Calculated properties

At the r2SCAN level, Na₂SnCl₄ in Cmmm shows a hole mass (harmonic mean over directions) of 1.825 m_e. At the r2SCAN+D3(BJ) level, OCl₂ in I4₁/amd (at 2 GPa) (remark: doubtful) shows a hole mass (harmonic mean over directions) of 1.710 m_e. According to optB88-vdW, C₂H₈IN in C2/m (remark: doubtful) has a hole mass (harmonic mean over directions) of 1.727 m_e. According to PBEsol, Ca₂Al₂O₅ in Immm (on the lattice of Sr2Al2O5) (remark: doubtful) has a hole mass (harmonic mean over directions) of 1.671 m_e. According to MS1, KFeF6 in R-3 (remark: doubtful) has a hole mass (harmonic mean over directions) of 6.230 m_e. At the rev-vdW-DF2 level, Sn₅Se₂I₆ in C2/m (on the lattice of Pb5Se2I6) shows a hole mass (harmonic mean over directions) of 1.143 m_e. At the r2SCAN level, SrScAgTe₃ in P2₁/m shows a hole mass (harmonic mean over directions) of 0.374 m_e, a shear modulus (Hill average) of 18.92 GPa, a Young's modulus (Hill average) of 48.83 GPa, a Poisson's ratio (Hill average) of 0.291 and a longitudinal speed of sound in a polycrystal of 3.339 km/s. According to PBEsol, MgLaLuO4 in Aem2 (at 4 GPa) (remark: doubtful) has a hole mass (harmonic mean over directions) of 1.788 m_e. According to BEEF-vdW, Ba₂Y₂O₄IBr in P4mm has a hole mass (harmonic mean over directions) of 2.854 m_e. According to HSE06, α-NiMoO₄ (+0.8% biaxial strain in the (001) plane) has a hole mass (harmonic mean over directions) of 1.441 m_e, a largest spin moment on one atom of 1.748 μB, an energy relative to the unstrained cell of 0.936 meV/atom and a mean in-plane stress, positive in tension of 1.519 GPa. Experimentally, unstrained NiMoO4 (C2/m) has an ordered moment of 1.45 μB (for Ni, 1.5 K, neutron powder diffraction). At the rev-vdW-DF2 level, 2H-WSe₂ in P6₃/mmc (+2.25% shear strain between [11-20] and [1-100]) shows a hole mass (harmonic mean over directions) of 0.896 m_e, an energy relative to the unstrained cell of 2.501 meV/atom and a shear stress of 1.725 GPa. As measured, WSe2 (2H (Bernal-stacked) bilayer, P63/mmc) has a hole mass of 0.38 m_e (few layers, 2 layers, scanning SET compressibility). At the AM05 level, MgMnBr₆ in P312 (remark: doubtful: the gap is so narrow that the bands may be inverted) shows a hole mass (harmonic mean over directions) of 0.575 m_e. At the r2SCAN level, Ge₃SeTe₂ in P3m1 shows a hole mass (harmonic mean over directions) of 0.269 m_e, a shear modulus (Hill average) of 23.44 GPa, a Young's modulus (Hill average) of 56.79 GPa, an elastic constant C11 of 94.62 GPa and an elastic constant C12 of 23.03 GPa. At the rVV10 level, AlB₅N₄P₂ in P-6m2 shows a hole mass (harmonic mean over directions) of 0.320 m_e. At the HSE06 level, LiAlS₂ in R-3m (remark: doubtful) shows a hole mass (harmonic mean over directions) of 0.727 m_e. At the PBEsol level, SrAg₂GeS₃Se in P2₁ (remark: doubtful: the gap is so narrow that the bands may be inverted) shows a hole mass (harmonic mean over directions) of 0.387 m_e. At the r2SCAN+D3(BJ) level, Ca2PbCl6 in P-31c shows a hole mass (harmonic mean over directions) of 4.019 m_e and an energy relative to the P-31m order with 67% unlike pairs of -0.899 meV/atom. At the HSE06+D3(BJ) level, C12H6N2O2S2 in P21/c (remark: doubtful) shows a hole mass (harmonic mean over directions) of 8.886 m_e. According to r2SCAN, monoclinic ZnWO₄ (on the lattice of MnWO4) (remark: doubtful) has a hole mass (harmonic mean over directions) of 1.709 m_e. According to r2SCAN, CaAl2Te4 in I422 (+2% biaxial strain in the (110) plane) has a hole mass (harmonic mean over directions) of 0.537 m_e, an energy relative to the unstrained cell of 5.481 meV/atom and a mean in-plane stress, positive in tension of 1.344 GPa. At the AM05 level, RbF in Fm-3m (on the lattice of CsF) (remark: doubtful) shows a hole mass (harmonic mean over directions) of 3.485 m_e. According to PBEsol, Al₆AsP₅ in Cm (-2% uniaxial strain along [001]) has a hole mass (harmonic mean over directions) of 0.345 m_e, an energy relative to the unstrained cell of 3.157 meV/atom and a uniaxial stress, positive in tension of -2.371 GPa. According to rev-vdW-DF2, SbB₃N₄ in Cm (on the lattice of AlB3N4) has a hole mass (harmonic mean over directions) of 0.994 m_e. At the AM05 level, Cu2AlGaSSe3 in P1 shows a hole mass (harmonic mean over directions) of 0.355 m_e.